compound; space group; system; method; result; measured
rhombohedral MgCd₃SeTe₃; #160; shear strain of +1.2% between the [112̄0] and [0001] directions; DFT (PBEsol); computed minimum direct band gap 0.769 eV; -
tetragonal K₄SSe; #123; -; HSE06 hybrid DFT; computed minimum direct band gap 3.131 eV; -
Na2ZnSiS2Se2; Fmm2; +1.2% biaxial strain in the (010) plane; HSE06 hybrid DFT; computed minimum direct band gap 2.571 eV; -
tetragonal Ba₂GaO₃Br; #129; in the unit cell of Ba₂InO₃Br; DD-r²SCANH; computed minimum direct band gap 3.973 eV; -
orthorhombic ScAl₄P₃Se₃; #25; -; RS-DDH; computed minimum direct band gap 1.521 eV; -
monoclinic Ge₂BiInTe₅; #8; -; B1WC; computed minimum direct band gap 1.107 eV; -
YBS3; C2/m; -; DD-RSH-CAM; computed minimum direct band gap 2.942 eV; -
tetragonal Sr₂Mn₂OTe₂F₂; #139; under uniaxial strain of -1% in the [110] direction; HSE06 hybrid DFT; "computed minimum direct band gap 2.727 eV; highest spin magnetic moment among all atomic sites 4.255 μB; strain energy 0.624 meV per atom; uniaxial stress (tension positive) -0.988 GPa"; -
Mg4SeTe3; Cmmm; -; r2SCAN meta-GGA; computed minimum direct band gap 0.930 eV; -
double perovskite Ba₂ScNbO₆; #225; -; HSE06 hybrid DFT; computed minimum direct band gap 4.282 eV; -
trigonal ScCu₂GaO₄; #164; +2.25% biaxial (0001) strain at constant perpendicular cell length; RS-DDH; computed minimum direct band gap 3.309 eV; -
wurtzite silicon carbide; -; +1% [112̄0] uniaxial strain, lateral dimensions fixed; GFN1-xTB (tight binding); computed minimum direct band gap 4.217 eV; unstrained SiC (cubic, F-43m): smallest direct gap 6.0 eV (300 K)
tetragonal magnesium molybdate; #141; -; HSE06 hybrid DFT; "computed minimum direct band gap 5.165 eV; directionally averaged hole effective mass (harmonic mean) 3.968 m₀"; MgMoO4 (C2/m): optical gap 4.97 eV (the energy at which the edge's Urbach tails converge, from 100 to 500 K, by optical absorption, on a single crystal)
Hf2TiSSe5; Cm; at 1.5 GPa; HSE06+D3(BJ); computed minimum direct band gap 0.427 eV; -
orthorhombic AgTlTe; #62; (001)-plane biaxial strain: +1.6%; r²SCAN+rVV10; computed minimum direct band gap 0.934 eV; -
trigonal Al₃PSb₂; #156; -; HISS+SOC; computed minimum direct band gap 1.145 eV; -
orthorhombic Ga₃AlP₂As₂; #38; -; HSE06 hybrid DFT; computed minimum direct band gap 2.092 eV; -
orthorhombic ZnHg₃S₄; #38; -; HISS; computed minimum direct band gap 1.454 eV; -
trigonal AsSeCl; #156; +3% biaxial (0001) strain at constant perpendicular cell length; DFT-LDA; computed minimum direct band gap 0.962 eV; -
rhombohedral Ga₃AlN₄; #160; -; HSE06 hybrid DFT; computed minimum direct band gap 3.448 eV; Ga3AlN4 (alloy, P63mc): band gap 3.95 eV (film, 106 nm, 300 K, spectroscopic ellipsometry)
calcium metagermanate perovskite; #62; under uniaxial strain of +1% in the [001] direction; HISS; computed minimum direct band gap 4.814 eV; -
trigonal mercuric oxide; #154; under uniaxial strain of +0.8% in the [0001] direction; r²SCAN+D4; computed minimum direct band gap 1.815 eV; -
Ra2SrWO6; C2/m; -; rev-vdW-DF2; computed minimum direct band gap 2.815 eV; -
trigonal Al₅BN₆; #157; under uniaxial strain of +2% in the [0001] direction; DD-RSH-CAM; computed minimum direct band gap 6.684 eV; -